Computed values

r2SCAN meta-GGA run on Y-Rh-Au compound Y5Rh2Au in Fmmm, no. 69 finished: lattice constant a = 10.70 Å, unit-cell parameter b = 10.70 Å, c-axis length = 13.60 Å
r2SCAN meta-GGA run on Ir-Co compound Ir2Co, (110) surface slab, ~9 Å slab cut parallel to the {100} planes of the cubic parent structure finished: net magnetic moment μ = 0.7 Bohr magnetons per atom
r2SCAN+D3(BJ) run on indium lead telluride InPbTe in C2/m, no. 12 finished: calculated band gap Eg = 0.0 eV
r2SCAN meta-GGA run on strontium arsenide SrAs in P-6m2, no. 187, (11-20) facet, t_film = 12.0 Å finished: average nearest-neighbor distance = 2.799 Å, distance between the top and bottom atomic planes of the slab = 9.565 Å, minimum nearest-neighbour distance = 2.517 Å
HSE06 hybrid DFT run on nickel hafnium germanide Ni2HfGe2 in I4/mmm, no. 139 finished: calculated band gap Eg = 0.0 eV
PET-MAD-S 1.6 (machine-learned potential) run on Rh2Pt in P-3m1, neutral Pt-on-Rh antisite, 27-atom cell, Pt-rich finished: formation enthalpy = -0.2 eV
r2SCAN+D3(BJ) run on TiMo4S8Se2 in Cm, no. 8, 2D sheet, 2 layers thick finished: average nearest-neighbor distance = 2.413 Å, distance between the outermost atomic planes = 9.398 Å, mean interlayer d-spacing = 6.129 Å
WC run on manganese cobalt boride Mn2CoB2 in Cmmm, no. 65 (remark: doubtful: it includes the strain energy of another functional's geometry) finished: formation energy per atom = -0.4 eV/atom
rev-vdW-DF2 run on Mg-La-Ag compound Mg5LaAg4 in P4/mmm, no. 123, neutral point defect V_Ag (site 1 of 2), 40 atoms per supercell finished: DOS within ~0.4 eV of EF = 0.448 states/eV per atom
HISS run on Sr-Ca-Zn compound Sr5CaZn6 in Cmmm, no. 65 finished: DOS within ~0.4 eV of EF = 0.604 states/eV per atom
DFT (PBEsol) run on kaliochalcite (KH3Cu2S2O10), point defect Au_Cu, 1 out of 4 finished: calculated maximum gap around the Fermi energy = 2.381 eV, calculated HOMO-LUMO energy gap ΔEHL = 0.000 eV
HISS run on M-YTaO4, point defect Mo_Ta, 25% Mo doping (remark: doubtful) finished: calculated maximum gap around the Fermi energy = 3.006 eV; vs expt.: undoped YTaO4 (C2/c): band gap = 5.0 eV (transmittance)
HSE06 hybrid DFT run on Co-Au-Sn compound CoAuSn4 in P4/mmm, no. 123, (101) facet, t_film = 3.7 Å (remark: doubtful) finished: DOS within ~0.2 eV of EF = 0.513 states/eV per atom
BEEF-vdW run on Ga3AlP2Sb2 (11-20) in R3m, no. 160, t_film = 10.2 Å finished: calculated minimum direct band gap = 0.734 eV
r2SCAN-L run on Ru-Pt compound RuPt in P4/mmm, no. 123 finished: formation energy per atom = 0.1 eV/atom
r2SCAN+D3(BJ) run on PH4I in P4/nmm, no. 129 finished: volume per atom = 15 A^3/atom
r2SCAN+rVV10 run on BaFeTeO6 in P312, no. 149 (remark: doubtful: the run may have ended in a false, metastable or unconverged electronic or spin state) finished: net magnetic moment μ = 0.4 Bohr magnetons per atom
DFT-LDA run on manganese niobium germanide MnNb2Ge in Ama2, no. 40 finished: formation energy per atom = -0.3 eV/atom
HSE06 hybrid DFT run on ErSeO3Cl (010) in Pnma, no. 62, t_film = 3.5 Å finished: CBM depth below vacuum = 3.0 eV
r2SCAN meta-GGA run on CoCl3 in C2/m, Ir substituting for Co, 1 in 8 (remark: doubtful: it includes the strain energy of another functional's geometry) finished: energy of substitution = 0.6 eV
rev-vdW-DF2 run on Ti4Pt2SiGe3 in Amm2, no. 38 (remark: doubtful: it includes the strain energy of another functional's geometry) finished: formation energy per atom = -0.7 eV/atom
PET-OMat-S (machine-learned potential) run on Ac2SiBr2, neutral point defect Si_Br in a sheet, 35-atom supercell, referenced to the pure elements finished: formation enthalpy = 3.1 eV
r2SCAN meta-GGA run on Ti-Pt-Pd-In compound Ti2PtPdIn2 in P-6m2, no. 187, point defect Zn_In (next to 3 Pd, 2 Pt and 6 Ti), 1 out of 12 finished: DOS within ~0.4 eV of EF = 0.665 states/eV per atom
r2SCAN meta-GGA run on tantalum vanadium silicide TaV2Si6 in C222, no. 21 finished: lattice constant a = 4.651 Å, unit-cell parameter b = 7.980 Å, c-axis length = 6.405 Å
HSE06 hybrid DFT run on Y5CS5 in P-1, neutral C interstitial, 33-atom cell finished: DOS within ~0.4 eV of EF = 0.116 states/eV per atom
WC run on ZrSe2Cl2, 2D sheet finished: CBM depth below vacuum = 4.4 eV
PBEsol+DMFT run on barium iron carbide Ba3FeC4 in P-1, no. 2 finished: largest paramagnetic-state d-shell local moment at long times = 1.218 Bohr magnetons, maximum instantaneous local moment of a d shell = 1.849 Bohr magnetons, quasiparticle mass enhancement 1/Z = 3.893
DFT (PBEsol) run on Fe9Se7S in F-43m, no. 216 (remark: doubtful) finished: volume per atom = 16 A^3/atom
DFT (PBEsol) run on MgIr2Zn6, (11-20) film, about 7 Å thick ({10-10} on the underlying hexagonal axes) (remark: doubtful) finished: DOS within ~0.2 eV of EF = 0.346 states/eV per atom
r2SCAN meta-GGA run on Mg-Zr-Ir-Co compound MgZrIrCo in F-43m, no. 216, point defect Pt_Co, 1 out of 8 finished: DOS within ~0.4 eV of EF = 0.465 states/eV per atom, spin polarisation near the Fermi level = -4.40 %, maximum site-projected spin moment = 1.337 Bohr magnetons
DFT (PBEsol) run on tetragonal scheelite BiVO4 in I41/a, S substituting for O, 6.25% S finished: calculated maximum gap around the Fermi energy = 1.608 eV, calculated HOMO-LUMO energy gap ΔEHL = 1.608 eV
DFT (PBEsol) run on lead hafnium oxide PbHfO3 in C2/m, no. 12, (110) facet, t_film = 11.2 Å finished: VBM depth below vacuum = 5.0 eV